Crystal; Space group; Theory; Remark; Result; observed
DyIrIn; P-62m; r²SCAN; -; bulk modulus 122 GPa; -
La2Rh4InGe3; P-4m2; r²SCAN; -; "plasma frequency 3.77 eV; rms Fermi velocity 4.03 ×10⁵ m/s; resistivity times mean free path 15.2 ×10⁻¹⁶ Ω m²; lowest plasma frequency 2.60 eV; highest plasma frequency 4.23 eV; resistivity times mean free path along best axis 12.2 ×10⁻¹⁶ Ω m²"; -
CaZnBi2; I4/mmm; r2SCAN+rVV10; metallic, and in good metals electrons carry most of the heat; "bulk over shear modulus 2.10; longitudinal sound speed 2.92 km/s; transverse sound speed 1.58 km/s; mean sound speed 1.76 km/s; Debye temperature 175 K; minimum lattice thermal conductivity 0.37 W/(m K)"; -
Hf2RuGa3; P63/mmc; r²SCAN; metallic, and in good metals electrons carry most of the heat; "bulk over shear modulus 1.77; longitudinal sound speed 4.99 km/s; transverse sound speed 2.83 km/s; mean sound speed 3.15 km/s; Debye temperature 370 K; minimum lattice thermal conductivity 0.92 W/(m K)"; -
Li2Pb2WO6; P-3; r2SCAN+rVV10 shifted to the HSE06 gap; -; "onset of direct absorption at 1 per μm 3.79 eV; calculated onset above band gap 0.92 eV; onset of direct absorption at 10 per μm 4.09 eV; direct absorption at 589 nm 0.00 per μm; efficiency of an ideal solar cell 0.5 μm thick by direct absorption 0.2 %"; -
K2ScIO6; R-3m; r²SCAN; -; "mean Bader basin volume (K) 17.9 Å³; mean Bader basin volume (Sc) 8.7 Å³; mean Bader basin volume (I) 8.2 Å³; mean Bader basin volume (O) 14.8 Å³"; -
YMgSe2; R3m; r²SCAN; -; "absorption of a small sphere in water (400 to 700 nm) 9.2 μm²/μm³; absorption of a small sphere in water (700 to 1350 nm) 1.8 μm²/μm³"; -
La5Co3; P-1; r²SCAN; -; "mean Bader charge (La) 0.85 e; mean Bader charge (Co) -1.42 e"; -
Ca2MnO3; I4/mmm; r2SCAN+U; -; mean spins with what they induce (Mn) 5 μB; -
Cs4TeS; P4/mmm; r2SCAN+rVV10; -; "electron mass (in the ab plane) 0.40 m_e; electron mass (along c) 0.34 m_e"; -
Ca4Bi2O9; P21/c; r2SCAN shifted to the HSE06 gap; -; "refractive index at long wavelengths 2.08; electronic permittivity 4.31; refractive index at 589 nm 2.19; birefringence at long wavelengths 0.025; birefringence at 589 nm 0.046; onset of direct absorption at 1 per μm 2.60 eV"; -
ordered KGa0.5Al0.5F3; R-3; r²SCAN; -; distance to the next valence band 2.39 eV; -
TlCu2TcCl8; P-1; r2SCAN+U+rVV10; -; "electrons per atom (filled shells, Tl 6s) 2.0; band centre from the valence band top (filled shells, Tl 6s) -3.58 eV; electrons per atom (filled shells, Tl 6p) 0.7; electrons per atom (filled shells, Cu 3d) 9.6; band centre from the valence band top (filled shells, Cu 3d) -2.65 eV; electrons per atom (filled shells, Tc 4d) 5.1"; -
Mn2P3O10; P-1; r2SCAN+U; -; mean electron mass 7.60 electron masses; -
Na4MnSn3S8; R-3m; r²SCAN; -; "electrons per atom (filled shells, Mn 3d) 5.3; band centre from the Fermi level (filled shells, Mn 3d) -3.26 eV; electrons per atom (filled shells, Sn 5s) 1.4; band centre from the Fermi level (filled shells, Sn 5s) -7.58 eV; electrons per atom (filled shells, Sn 5p) 1.9; electrons per atom (filled shells, S 3p) 4.9"; -
Sr2LaSnSe5; Cmc21; r2SCAN+rVV10; -; "electrons per atom (filled shells, La 5d) 1.8; electrons per atom (filled shells, La 4f) 0.2; band centre from the Fermi level (filled shells, La 4f) -2.42 eV; electrons per atom (filled shells, Sn 5s) 1.6; band centre from the Fermi level (filled shells, Sn 5s) -7.18 eV; electrons per atom (filled shells, Sn 5p) 2.0"; -
BiMg2CrO6; Cmcm; r2SCAN+U; -; "elastic constant (C44) 25.4 GPa; elastic constant (C55) 18.9 GPa; elastic constant (C66) 23.7 GPa"; -
Cs3Mn2H9; P63/mmc; r2SCAN shifted to the HSE06 gap; -; "calculated onset above band gap 0.15 eV; onset of direct absorption at 10 per μm 2.79 eV; direct absorption at 589 nm 0.00 per μm; efficiency of an ideal solar cell 0.5 μm thick by direct absorption 11.4 %"; -
RaSrPo2; R-3m; r2SCAN+rVV10; -; "nearest neighbours (Sr–Po) 3.45 Å; nearest neighbours (Ra–Po) 3.64 Å"; -
C6H6CuN8O4; P21/c; r2SCAN+rVV10; -; volume 9.8 Å³ per atom; volume 10.44 Å³/atom (293 K, diffraction)
V2WI12; C2/m; r2SCAN+U+rVV10; -; "nearest neighbours (V–I) 2.71 Å; nearest neighbours (W–I) 2.74 Å"; -
NiCuIn4; I4/mcm; r²SCAN; -; energy of formation -0.07 eV per atom; -
manganese gallium sulfide; I-4; r²SCAN; -; largest spin moment within a sphere 4.20 μB; -
Ti12Al3Sn; Pmmm; r²SCAN; -; "mean Bader basin volume (Ti) 14.9 Å³; mean Bader basin volume (Al) 23.6 Å³; mean Bader basin volume (Sn) 28.6 Å³"; -